Simulation summary

tetragonal ordered Ge$_{0.25}$Si$_{0.75}$ (No. 115) by GW (G0W0 from PBE) => calculated smallest direct gap 1.133 eV
InGaAlN3 (Cmc21), +0.5% biaxial strain in the (010) plane by HSE06@PBE => calculated smallest direct gap 2.557 eV
monoclinic ordered Hf$_{0.25}$Ti$_{0.75}$O$_2$ (No. 12), +1% biaxial strain parallel to (100) by DFT-PBE => calculated smallest direct gap 1.931 eV
cubic lead metastannate (PbSnO$_3$) (No. 221), at a pressure of 10 GPa by GLLB-SC => calculated smallest direct gap 4.789 eV [lab value: PbSnO3 (Fd-3m) at ambient pressure: band gap = 2.8 eV (powder, UV-vis diffuse reflectance)]
cubic ordered Al$_{0.75}$In$_{0.25}$P (No. 215), -1% strain applied along the [001] axis by mBJ => calculated smallest direct gap 2.379 eV
Pb2BiTaO6 (Amm2) by DFT (LDA) => calculated smallest direct gap 1.593 eV
trigonal ordered Ga$_{0.5}$Al$_{0.5}$N (No. 156) by GW (G0W0 from LDA) => calculated smallest direct gap 4.373 eV
tetragonal TaVO$_5$ (No. 107) by DFT-PBE => calculated smallest direct gap 0.239 eV
tetragonal LaBi$_2$O$_4$Cl (No. 123) by GW (G0W0 from PBE) => calculated smallest direct gap 2.241 eV [lab value: LaBi2O4Cl (P21/c): band gap = 2.79 eV (powder, optical absorption edge)]
rhombohedral Bi$_2$Te$_2$S (No. 166) by GW (G0W0 from PBE) => calculated smallest direct gap 0.326 eV [lab value: band gap = 0.22 eV (polycrystal, from the Seebeck coefficient against temperature)]
tetragonal SnMgO$_2$ (No. 99), at a pressure of 2 GPa by RPBE+D3 => calculated smallest direct gap 1.746 eV
monoclinic SrC$_2$N$_2$S$_2$ (No. 15) by HSE06@PBE => calculated smallest direct gap 5.085 eV